First-principles data

## ordered ZnS0.25Se0.75 (space group P-43m), external pressure of 4 GPa
r²SCAN results
mean lattice thermal conductivity at 300 K: 16.97 W/(m K)
mean lattice thermal conductivity at 300 K with a single isotope of each element: 17.82 W/(m K)

## ordered Rb0.5Na0.25Li0.25Br (space group P4mm)
GGA-PBEsol results
hole mass (harmonic mean over directions): 0.928 m_e
highest zone-centre vibration of the computed cell: 330.9 cm⁻¹

## NiCuBa2O4 (space group C2/m)
SevenNet-l3i5+D3(BJ) (machine-learned potential) results
lowest optical phonon at the zone centre (negative if imaginary): 63.83 cm⁻¹

## SrHN (space group Pnma)
vdW-DF-cx results
volume: 13.6 Å³/atom

## La2Ni2GeSi (space group P-6m2)
HSE results
lowest optical phonon at the zone centre (negative if imaginary): 70.60 cm⁻¹

## V3WGa2C2 (space group P3m1)
r²SCAN results
calculated band gap: 0.00 eV

## In3AlP2As2 (space group P3m1), -1.5% uniaxial strain along [1-100]
r²SCAN results
volume: 25.5 Å³/atom

## CaLaAg2As2 (space group P-3m1)
r²SCAN+SOC results
energy of formation: -0.89 eV/atom

## Sn2Mn2Sr (space group I4/mmm)
PET-OMat-S (machine-learned potential) results
volume: 24.7 Å³/atom

## ordered Zr0.5Hf0.5Ir3 (space group P4/mmm)
PET-MAD-S 1.6 (machine-learned potential) results
energy of formation: -0.82 eV/atom

## ordered Mg0.2Zn0.8S0.6Te0.4 (space group I-4m2)
PET-OMat-S (machine-learned potential) results
volume: 24.4 Å³/atom

## Pt4Ir (space group I4/m), +1% uniaxial deformation along [110]
r²SCAN results
density of states within about 0.2 eV of the Fermi level: 1.463 states/eV per atom
energy relative to the unstrained cell: 1.043 meV/atom
uniaxial stress, positive in tension: 2.102 GPa

## AlLaSeS (space group Pm)
GGA-PBEsol results
energy of formation: -1.42 eV/atom

## Ag2Cu3Ni (space group P-3m1)
OFR2 results
volume: 13.1 Å³/atom

## Al (space group Pm-3n)
HSE results
calculated band gap: 0.00 eV
experimental value: Al (phase not stated): band gap 0 eV (a metal, no gap)

## γ-GaSe, uniaxial ε_[1-100] = +2%, ε⊥ = 0
rVV10 results
lowest optical phonon at the zone centre (negative if imaginary): 54.08 cm⁻¹

## Al2MgSe2S2 (space group P2)
r²SCAN results
static permittivity: 7.2

## NaFeO3 (space group R-3)
GGA-PBEsol results
volume: 10.9 Å³/atom

## ZnSn2PbS4 (space group Cm)
GGA-PBEsol results
mean electron mass: 0.29 m_e

## Zn2WTi3 (space group P4/mmm)
r²SCAN results
calculated band gap: 0.00 eV

## Mo2BaK2O8 (space group R-3m)
r²SCAN results
remark: without LO-TO splitting
top optical phonon: 920 cm-1

## SrO (space group P63/mmc), wurtzite input cell
GGA-PBEsol results
remark: without LO-TO splitting
top optical phonon: 317 cm-1
experimental value: SrO (Fm-3m): highest zone-centre phonon 227 cm⁻¹ (infrared dielectric response)

## GaB4P4Sb (space group Imm2)
GGA-PBEsol results
remark: without LO-TO splitting
top optical phonon: 720 cm-1

## Ni2Ta (space group P6/mmm)
r²SCAN results
density: 12.83 g/cm³
mean distance to the nearest neighbour: 2.462 Å
lattice constant a: 4.114 Å
lattice constant c: 2.634 Å
mean distance from the Ta site to its 14 nearest neighbours: 2.704 Å